Computed values

| crystal | space group | experimental value | theory | remark | result |
|---|---|---|---|---|---|
| neodymium rhodium thallium boride (NdRh6TlB2) | Fm-3m, No. 225 | - | r²SCAN | - | cell volume per atom 14.7 Å³/atom |
| Gd3Mg2Au5 | R-3m | - | GGA-PBE | - | cell volume per atom 22.1 Å³/atom |
| La2NiTiO6 | P21/c | - | r2SCAN+U | - | cell volume per atom 12.2 Å³/atom |
| CsSbF6 | R-3 | volume 18.62 Å³/atom (diffraction) | r2SCANh | - | cell volume per atom 18.0 Å³/atom |
| Mg3TeSe2 | Imm2, No. 44 | - | HSEsol | - | magnetic moment per atom 0.00 Bohr magnetons per atom |
| Na4TeO5 | C2/c, No. 15 | - | GGA-PBE | - | magnetic moment per atom 0.00 Bohr magnetons per atom |
| uranium palladium antimonide (UPdSb) | P6_3/mmc, No. 194 | - | r²SCAN | - | theoretical density 10.89 g/cc; cohesive energy 4.77 eV atom⁻¹ |
| LuY(BO3)2 | P2_1/c, No. 14 | - | GGA-PBE | - | cell volume per atom 12.1 Å³/atom |
| GdAl3 | R-3m | GdAl3 (P63/mmc): density 4.979 g/cm³ (X-ray density) | r²SCAN | - | theoretical density 5.04 g/cc; decomposition energy (negative if stable) 11 meV per atom; cohesive energy 4.14 eV atom⁻¹; D(E_F) 0.33 per eV per atom |
| cerium yttrium scandium oxide (CeY2ScO6) | P-1, No. 2 | - | r2SCAN+U | the magnetic order is undecided | magnetic moment per atom 0.10 Bohr magnetons per atom |
| yellow HgI2 | Cmc2_1, No. 36 | HgI2 (tetragonal, P42/nmc): band gap 2.2 eV | HSE | - | calculated smallest direct band-gap energy E_g,dir 3.15 eV |
| uranium rhodium germanide (U3Rh4Ge4) | Immm, No. 71 | - | r²SCAN | - | D(E_F) 0.703 per eV per atom |
| SrPdTl2 intermetallic | Cmcm, No. 63 | - | r²SCAN | - | theoretical density 9.69 g/cc; decomposition energy (negative if stable) -32 meV per atom; cohesive energy 3.01 eV atom⁻¹; D(E_F) 0.52 per eV per atom |
| VZn | P4/mmm | - | r²SCAN | - | largest atom-resolved magnetic moment 2.04 Bohr magnetons; spontaneous magnetization 0.00 T; magnitude of the spin polarisation of the Fermi-level density of states 0.0 %; ferromagnetic stabilization energy relative to the lowest competing magnetic order -279.8 meV per magnetic atom |
| LuPdTl intermetallic | P-62m, No. 189 | - | GGA-PBE | - | cell volume per atom 21.8 Å³/atom |
| VCO3 | R-3c, No. 167 | - | r²SCAN | - | magnetic moment per atom 0.60 Bohr magnetons per atom |
| B4O5F2 | P1, No. 1 | - | r2SCAN+rVV10 | - | theoretical density 2.14 g/cc; decomposition energy (negative if stable) 25 meV per atom; cohesive energy 6.41 eV atom⁻¹ |
| ReNF3 | I-4, No. 82 | - | r2SCAN+rVV10 | - | enthalpy of formation -1.74 eV atom⁻¹ |
| potassium terbium copper selenide (KTb2CuSe4) | Cmcm, No. 63 | - | GGA-PBE | - | cell volume per atom 26.2 Å³/atom |
| Os2ZrSn intermetallic | Fm-3m, No. 225 | - | r²SCAN | - | theoretical density 14.45 g/cc; decomposition energy (negative if stable) 56 meV per atom; cohesive energy 6.52 eV atom⁻¹ |
| silver rhenium fluoride (Ag2ReF6) | P-31m, No. 162 | - | r²SCAN | - | cell volume per atom 15.2 Å³/atom |
| PtInAl intermetallic | P4/nmm, No. 129 | - | r²SCAN | - | theoretical density 9.59 g/cc; decomposition energy (negative if stable) 29 meV per atom; cohesive energy 4.67 eV atom⁻¹; D(E_F) 0.35 per eV per atom |
| BaSb2O6 | P-31m | - | PET-MAD, quasi-harmonic to first order, on a structure that the potential relaxed and DFT didn't | - | coefficient of linear thermal expansion parallel to c at 300 K (machine learning force field) 7.0 ppm/K |
| LiAsSe2 | Pnma, No. 62 | LiAsSe2 (Cc): volume 21.74 Å³/atom (100 K, diffraction) | r²SCAN | - | cell volume per atom 23.7 Å³/atom |